First-principles data

Cu3Au-type Pt3Hf, -0.75% biaxial strain in the (001) plane by HSE06 => mean atomic volume 15.9 Å^3/atom [expt.: unstrained Pt3Hf (P63/mmc): volume 15.83 Å³/atom (diffraction)]
MgZn3STeSe2 (Pmm2) by r2SCAN => mean atomic volume 24.1 Å^3/atom
ZrBi2CaO6 (R3), at 4.5 GPa by r2SCAN+D3(BJ) => mean atomic volume 14.1 Å^3/atom
KSe8 (I-4m2) by SevenNet-0 (machine-learned potential) => mean atomic volume 36.2 Å^3/atom
GaMn5 (Cmmm) by PBEsol => mean atomic volume 11.1 Å^3/atom
Y2AsO2 (I4/mmm) by HSE12s => mean atomic volume 18.1 Å^3/atom
Cs2KMoBr4F2 (I4/mmm) by r2SCAN => mean atomic volume 31.4 Å^3/atom
Al2B3N5 (R3m) by PET-OMat-S (machine-learned potential) => mean atomic volume 7.8 Å^3/atom
KHI2 (I4/mcm), +3% biaxial strain in the (001) plane by HSE06 => mean atomic volume 37.6 Å^3/atom
Ga4Ca3Sr3As8 (C2) by rev-vdW-DF2 => mean atomic volume 26.1 Å^3/atom
AgAu5 (Cmmm), -0.5% uniaxial strain along [010] by r2SCAN => mean atomic volume 17.5 Å^3/atom
AlGa3PSb3 (R3m) by r2SCAN => mean atomic volume 26.8 Å^3/atom
B19 AuCd (Pmma) by HSE06 => mean atomic volume 18.9 Å^3/atom [expt.: volume 18.27 Å³/atom (diffraction)]
cubic calcium fluoride, -1.5% uniaxial strain along [111] by PET-OMAD-S (machine-learned potential) => mean atomic volume 13.2 Å^3/atom [expt.: unstrained CaF2 (Fm-3m): volume 13.59 Å³/atom (diffraction)]
BiIn2Au2Sb (P-4m2), +1% biaxial strain in the (001) plane by PBEsol => mean atomic volume 25.4 Å^3/atom
Mg2NiPd3Al2 (I4mm) by PBEsol => mean atomic volume 14.4 Å^3/atom
Zn2WTi5 (I4/mmm) by r2SCAN+SOC => mean atomic volume 16.0 Å^3/atom
MoSi (Pm-3m) by MS2 => mean atomic volume 13.9 Å^3/atom
ZnSrBaSeO6 (F-43m) by r2SCAN => mean atomic volume 12.2 Å^3/atom
Pt3NaB (P6/mmm) by PBEsol => mean atomic volume 14.6 Å^3/atom [expt.: volume 14.67 Å³/atom (diffraction)]
Bi2Pt2Pd (R-3m) by HSE06 => mean atomic volume 21.2 Å^3/atom
B2 CoFe (Pm-3m) by r2SCAN+rVV10 => mean atomic volume 11.3 Å^3/atom [expt.: volume 11.66 Å³/atom (diffraction)]
CdCuAgGeSeS3 (P1) by PBEsol => mean atomic volume 21.5 Å^3/atom
ScSbSeTe2 (C2/m) by PET-MAD-S 1.6+D3(BJ) (machine-learned potential) => mean atomic volume 29.8 Å^3/atom
TaV2C2 (R-3m) by r2SCAN => mean atomic volume 11.1 Å^3/atom
CoRuTa (P63/mmc), at 3 GPa by LDA => mean atomic volume 13.0 Å^3/atom
NiAl (Pmmn) by HSE06 => mean atomic volume 12.2 Å^3/atom [expt.: NiAl (Pm-3m): volume 11.96 Å³/atom (diffraction)]
ZrSn2S2Se4 (P3m1) by optB86b-vdW => mean atomic volume 24.9 Å^3/atom
CdHg2ZnTe4 (Amm2) by HSE06 => mean atomic volume 33.7 Å^3/atom
Ag4PtPd3 (C222) by PET-MAD-S 1.6 (machine-learned potential) => mean atomic volume 16.1 Å^3/atom
NbTaLu2O8 (I-4) by SevenNet-l3i5 (machine-learned potential) => mean atomic volume 12.1 Å^3/atom
Cs3F2Br (P-3m1), -1.5% biaxial strain in the (10-10) plane by r2SCAN => mean atomic volume 32.5 Å^3/atom